Calculated properties

antifluorite lithium selenide was studied in r2SCAN+D3(BJ), where its volume equals 17.5 Å³ per atom. Experiment gives it a volume of 18.05 Å³/atom (diffraction).

Within optB88-vdW, WSSe (R3m) (remark: doubtful: it includes the strain energy of another functional's geometry) is found to have an energy of formation of -0.76 eV per atom.

cotunnite (lead(II) chloride) (Pnma) (+3.6% biaxial strain in the (010) plane) was studied in HSE06@PBE (remark: doubtful: the k-points may have missed a band edge, or a crossing of bands), where its theoretical band gap equals 4.84 eV. Experimentally, unstrained PbCl2 (orthorhombic, Pnma) has a band gap of 4.86 eV (5 K, from n=1 and n=2 excitons, assumed hydrogenic, exciton series).

Within DFT-PBEsol, the Mn-Fe-Ni compound Mn2FeNi5 (Pmmm) is found to have a density of 8.835 g/cm³, a mean distance to the nearest neighbour of 2.474 Å, a lattice constant a of 3.499 Å, a lattice constant b of 3.510 Å, a lattice constant c of 7.028 Å and a mean distance from the Fe site to its 12 nearest neighbours of 2.485 Å.

Within TPSS, Fe5NiSnGe (iron nickel tin germanide) (Amm2) is found to have a net moment of 1.48 μB per atom.

Within DFT-r2SCAN, BaFe2HfO6 (barium iron hafnium oxide) (R3) (remark: doubtful: it includes the strain energy of another functional's geometry) is found to have an energy of formation of -2.56 eV per atom.

Se1 Te1 Zr1 (P6_3mc) was studied in TPSS (remark: doubtful), where its density of states within about 0.2 eV of the Fermi level equals 0.200 states/eV per atom.

Within DFT-r2SCAN, Ag2 Co1 O4 Si1 (Pc) is found to have a largest spin moment on one atom of 2.650 μB.

C1 Ge1 Si2 (P3m1) (-2.4% uniaxial strain along [0001]) was studied in GFN1-xTB (tight binding), where its lowest optical phonon at the zone centre (negative if imaginary) equals 94.38 cm⁻¹.

SrPbO2 (R-3m) (at 4 GPa) was studied in PET-MAD-S 1.6 (machine-learned potential), where its elastic constant C44 equals 61.81 GPa.

VReSe4 (vanadium rhenium selenide) (P-6m2) was studied in DFT (LDA), where its net moment equals 0.00 μB per atom.

TaTiSi2 (tantalum titanium silicide) (R-3m) (-2% biaxial strain in the (0001) plane) was studied in PET-OMat-S (machine-learned potential), where its volume equals 16.6 Å³ per atom.

rhombohedral Ba2BiTaO6 (+0.8% biaxial strain in the (0001) plane) was studied in DFT-PBE, where its theoretical smallest direct gap equals 2.529 eV. When Ba2BiTaO6 (R-3) is measured, the band gap is 3.2 eV (film, 40 nm, optical absorption).

Within PBE+D3(BJ), copper(I) tetrachloroaluminate (CuAlCl4) (P2/m) is found to have a density of 3.091 g/cm³, a mean distance to the nearest neighbour of 2.349 Å, a lattice constant a of 5.769 Å, a lattice constant b of 3.463 Å, a lattice constant c of 6.251 Å and a β of the conventional cell of 92.08 °.

MnTe (P63/mmc) was studied in DFT (LDA), where its volume equals 21.5 Å³ per atom. Measurements on MnTe (Fm-3m) find a volume of 26.73 Å³/atom (diffraction).

Within DFT-r2SCAN, Ga2AlN3 (gallium aluminum nitride) (Immm) (+0.5% uniaxial strain along [001]) is found to have a mean electron mass of 0.30 electron masses.

Within DFT-PBE, Li2TaNbO6 (R-3) (+3% biaxial strain in the (0001) plane) is found to have an energy relative to the unstrained cell of 13.31 meV/atom and a mean in-plane stress, positive in tension of 6.564 GPa.

cubic spinel zinc thioaluminate (+1.6% uniaxial strain along [110], other dimensions held) was studied in HSE06@PBE, where its theoretical smallest direct gap equals 3.301 eV.

Within DFT-PBEsol, an isolated sheet of TaWSe4 (tantalum tungsten selenide) (+2% uniaxial strain in its plane, at right angles to a shortest lattice vector, other dimensions held) is found to have a work function of 5.40 eV.

Within DFT-HSE06, an isolated sheet of ZnSnBr6 (zinc tin bromide) is found to have a theoretical band gap of 3.21 eV.

HgInSnO4 (mercury indium tin oxide) (Pmc2_1) was studied in MACE-MPA-0 (machine-learned potential) (remark: without LO-TO splitting), where its top optical phonon equals 574 cm⁻¹.

barium hexafluorotitanate (BaTiF6) (R-3) (on the lattice of BaSnF6) was studied in SCAN, where its theoretical smallest direct gap equals 5.458 eV.

InGa2AlO6 (Cm) was studied in MACE-MPA-0 (machine-learned potential), where its bulk modulus equals 142 GPa.

Within DFT-r2SCAN, In2ScLaO6 (P-6m2) is found to have a lowest optical phonon at the zone centre (negative if imaginary) of -261.7 cm⁻¹.